crystal  space group  system  observed  method  remark  result
ordered AlP0.5As0.5  R3m  -0.5% (0001) biaxial strain  -  GW (G₀W₀@PBE)  -  calculated minimum direct band gap 2.949 eV
O3 Pb1 Si1  Pm-3m  -1.6% (111) biaxial strain  -  HSE06@PBE  -  calculated bandgap 2.7 eV
Hf1 S4 Se2 Sn2  -  freestanding sheet  -  WC  doubtful  E_vac − E_CBM 5.8 eV
yttrium scandium nitride (YSc4N5)  Immm  -3% (001) biaxial strain  -  PET-OMat-S (machine-learned potential)  -  cell volume per atom 12 A^3/atom
strontium lead titanium oxide (Sr2PbTi3O9)  P4/mmm  +1% (001) biaxial strain  -  DFT (r2SCAN)  -  unit-cell parameter a 3.961 Å; c-axis lattice parameter 11.70 Å; ρ 6.065 g/cc; mean nearest-neighbour (NN) spacing 2.124 Å; d_min(Ti–first shell) 1.941 Å; maximum distance from Ti to its first-shell neighbors 1.980 Å
MgNbSc2 intermetallic  Pmm2  at 8 GPa  -  DFT-PBEsol  doubtful: the average over energy may be far from the value at the Fermi level itself, and can even change the other way  near-Fermi-level density of states (DOS, window half-width ≈ 0.2 eV) 1.134 states/eV per atom
SiGe9  Imm2  -  -  SevenNet-l3i5 (machine-learned potential)  -  polycrystalline shear modulus in the Voigt-Reuss-Hill approximation 29.53 GPa; Hill-averaged Young's modulus 77.01 GPa; isotropic Poisson ratio (VRH) 0.304; theoretical Vickers hardness (Hv, empirical model) 4.459 GPa; polycrystalline longitudinal sound velocity 4.652 km/s; shear sound speed (polycrystalline) 2.469 km/s
wurtzite ZnS  -  -1.2% strain applied along the [11-20] axis  unstrained ZnS (P63mc): electron mass 0.28 m_e (experimental value quoted from Madelung's 1992 compilation)  DFT-PBE  -  CBM effective mass 0.18 m₀
GeSiO4  Cmmm  +4.5% shear strain between [010] and [100]  -  SevenNet-0 (machine-learned potential)  -  strain energy Es 4.422 meV atom⁻¹; stress in shear 3.601 GPa
ordered InP0.25As0.25Sb0.5  Cm  +1% (001) biaxial strain  -  PBE+D3(BJ)  doubtful  near-Fermi-level density of states (DOS, window half-width ≈ 0.2 eV) 0.035 states/eV per atom
MoFe intermetallic  P4/mmm  -  -  DFT-PBE  -  calculated bandgap 0.0 eV
B1 Ga1 N3 Sc1  P3m1  at the lattice parameters of GaAlBN3  -  DFT-PBE  doubtful  CBM effective mass 1.50 m₀
niobium arsenide (NbAs)  Fm-3m  -  -  AM05  -  near-Fermi-level density of states (DOS, window half-width ≈ 0.2 eV) 0.860 states/eV per atom; Fermi velocity averaged over the Fermi surface 5.483 10⁵ m/s
lithium nickel tin oxide (Li2Ni2SnO6)  Cmce  -  -  PBE+U  -  cell volume per atom 11 A^3/atom
Hf4CN3  Pm-3m  -  -  TPSS  -  cell volume per atom 12 A^3/atom
HfZrO4  C2/m  -  -  DFT-PBE  -  cell volume per atom 11 A^3/atom
lead tin oxide (PbSnO2)  P4/nmm  -1.6% (001) biaxial strain  -  PBE+D3(BJ)  -  strain energy Es 4.552 meV atom⁻¹; average in-plane normal stress (+ tensile, − compressive) -2.309 GPa
europium gallium telluride (EuGa2Te4)  Cccm  -  -  PBE+U  -  calculated k-mesh bandgap (can be wider than the actual bandgap, values under 0.1 eV given as 0) 0.35 eV
Pb4S2SeTe  R3m  -2% biaxial strain in the (0001) plane  -  DFT-PBE  -  unit-cell parameter a 4.293 Å; c-axis lattice parameter 43.84 Å; ρ 7.828 g/cc; mean nearest-neighbour (NN) spacing 3.044 Å; d_min(Pb–first shell) 2.995 Å; maximum distance from Pb to its first-shell neighbors 3.234 Å
Cd1 Pb1 Se1 Te1  R3m  -  -  DFT-PBE  -  lowest optical-branch frequency at the BZ center (negative for an imaginary mode) 42.45 cm⁻¹
lead titanium telluride (PbTiTe3)  -  freestanding sheet  -  HSEsol  -  calculated bandgap 0.0 eV
Br1 Cs1 F2 Tl1  Imm2  +1% strain applied along the [001] axis  -  DFT-PBE  -  cell volume per atom 30 A^3/atom
fcc Pd  -  -1% (001) biaxial strain  unstrained Pd (Fm-3m): volume 14.75 Å³/atom (diffraction)  MEAM (force field)  -  cell volume per atom 15 A^3/atom
C3 Ge3 Si5 Ta1  P3m1  -  -  DFT-PBE  -  cell volume per atom 16 A^3/atom
MgSiO3  C2/m  -  -  MACE-MPA-0 (machine-learned potential)  -  lowest optical-branch frequency at the BZ center (negative for an imaginary mode) 163.4 cm⁻¹
In2NP  R3m  -  -  DFT-PBE  -  near-Fermi-level density of states (DOS, window half-width ≈ 0.2 eV) 0.119 states/eV per atom
corundum-type In2O3  R-3c  -  band gap 3.0 eV (corundum type, approximate)  r2SCAN+rVV10  -  calculated bandgap 1.5 eV
NbN  Fm-3m  -  -  DFT (r2SCAN)  doubtful  energy relative to wurtzite -200.7 meV atom⁻¹
Pb1 Si1  I-4m2  -  -  CHGNet 0.3.0 (machine-learned potential)  doubtful: it relaxed to a cell whose proportions differ from the given one's by over 8%  cell volume per atom 26 A^3/atom
NbSiC2  R3m  -  -  PET-OMAD-S (machine-learned potential)  -  cell volume per atom 12 A^3/atom
tantalum tungsten nitride (TaWN2)  P-3m1  -  -  LAK  -  near-Fermi-level density of states (DOS, window half-width ≈ 0.2 eV) 0.411 states/eV per atom; Fermi velocity averaged over the Fermi surface 5.905 10⁵ m/s
B27-TiB  -  +3% (100) biaxial strain  unstrained TiB (Pnma): volume 10.67 Å³/atom (diffraction)  CHGNet 0.3.0 (machine-learned potential)  -  cell volume per atom 11 A^3/atom